orthorhombic HfRuSi (space group Ima2) / r2SCAN / ΔH_f -0.99 eV per atom
orthorhombic BiTaO₃S (space group Cmcm) / r2SCAN / ΔH_f -2.04 eV per atom
orthorhombic Re₆CoB₂ (space group Pbcn) / r2SCAN / ΔH_f -0.10 eV per atom
rhombohedral CaY₂Te₄ (space group R-3m) / r2SCAN+rVV10 / ΔH_f -1.70 eV per atom
NaIn2 (space group P63/mmc) / r2SCAN / ΔH_f -0.23 eV per atom
wurtzite indium monophosphide (space group P6₃mc) / r2SCAN / ΔH_f -0.37 eV per atom; vs experimental value: InP (F-43m): formation enthalpy -75 kJ/mol (298 K, thermochemical tables)
NaBaSbO3 (space group P63) / PBE / ΔH_f -1.86 eV per atom
orthorhombic MnNi₂ (space group Pnma) / r2SCAN / ΔH_f -0.18 eV per atom
Hf4RuOs3 (space group I4/mmm) / r2SCAN / ΔH_f -0.80 eV per atom
orthorhombic UNiGe (space group Pnma) / r2SCAN / ΔH_f -0.52 eV per atom
hexagonal Be₄TiN₄ (space group P6₃mc) / PBE / ΔH_f -1.10 eV per atom
monoclinic Rh₇Sb₈ (space group C2/m) / PBE / ΔH_f -0.43 eV per atom
cubic FeRh₂Cu (space group Fm-3m) / r2SCAN / ΔH_f -0.09 eV per atom
orthorhombic TaNiAl (space group Pnma) / r2SCAN / ΔH_f -0.34 eV per atom
orthorhombic Cs₂AgInAs₂ (space group Pmma) / r2SCAN+rVV10 / ΔH_f -0.45 eV per atom
triclinic CrV₅O₆ (space group P-1) / r2SCAN+U / ΔH_f -2.07 eV per atom
orthorhombic Ti₂CoIrP₂ (space group Pmc2₁) / r2SCAN / ΔH_f -1.13 eV per atom
hexagonal BaZrTeO₆ (space group P-6c2) / r2SCAN / ΔH_f -2.53 eV per atom
cubic SiO₂ (silicon(IV) oxide) (space group Pn-3m) / r2SCAN0 / ΔH_f -2.75 eV per atom; vs experimental value: SiO2 (alpha, P3121): formation enthalpy -910.94 kJ/mol, or -3.1471 eV/atom (298 K)
tetragonal In₂Se₂S (space group I4₁md) / HSEsol / ΔH_f -0.61 eV per atom
tetragonal Cs₃Sr₂Cl₇ (space group I4/mmm) / HSE06 / ΔH_f -2.40 eV per atom
orthorhombic beta-lithium aluminium oxide / r2SCAN+rVV10 / ΔH_f -2.99 eV per atom; vs experimental value: LiAlO2 (phase not stated): formation enthalpy -1189.6 kJ/mol (298 K)
orthorhombic Cs₂Co₂O₅ (space group Pmma) / r2SCAN+U / ΔH_f -1.23 eV per atom
tetragonal TlIn₂AlF₆ (space group I4/mmm) / r2SCAN / ΔH_f -2.59 eV per atom